Computed values

r2SCAN+D3(BJ) run on W3MoSe6Te2 (space group Pmm2), applied [010]–[001] shear of +2.25% finished: theoretical energy gap = 0.91 eV
evGW0@PBEsol run on Li8SnSiO8 (space group Amm2) finished: theoretical energy gap = 6.46 eV
LDA run on Ni3Au (space group P63/mmc) finished: theoretical energy gap = 0.00 eV
r2SCAN run on Sr2CoPO6 (space group Fm-3m) finished: theoretical energy gap = 0.40 eV
MS1 run on BaSrAl4Ge4 (space group Cmmm), applied [100]–[001] shear of +1.5% finished: theoretical energy gap = 0.00 eV
HSE06 run on Ga2As2Se3Te3 (space group P2/m), uniaxial [010] strain of +0.5% finished: theoretical energy gap = 0.00 eV
PBEsol+DMFT run on FeAu2Ag6 (space group C2/m) finished: theoretical energy gap = 0.00 eV
PBEsol run on TaZn7 (space group Fm-3m), +1.5% uniaxial strain along [111] finished: theoretical energy gap = 0.00 eV
revM11 run on BeHgSiSe4 (space group I-4), fixed BeHgGeSe4 cell finished: theoretical energy gap = 6.40 eV
optPBE-vdW run on CaIrIn2 (space group Cmcm) finished: theoretical energy gap = 0.00 eV
BLYP run on Sc2CuInO5 (space group P3m1), under 9 GPa pressure finished: theoretical energy gap = 0.00 eV
HSE06 run on CsCu2P (space group I41/amd), under 2 GPa pressure finished: theoretical energy gap = 1.57 eV
HSE06 run on Mo (space group Im-3m), +1.2% uniaxial strain along [001] finished: theoretical energy gap = 0.00 eV; vs measured: unstrained Mo (Im-3m): band gap 0 eV (a metal, no gap)
DD-r2SCANH run on NaAgZnSnS4 (space group I-4) finished: theoretical energy gap = 2.42 eV
HSE06 run on CsK4LiBi2 (space group P3m1) finished: theoretical energy gap = 0.37 eV
HISS run on FeMnPtAu5 (space group Pmm2) finished: theoretical energy gap = 0.00 eV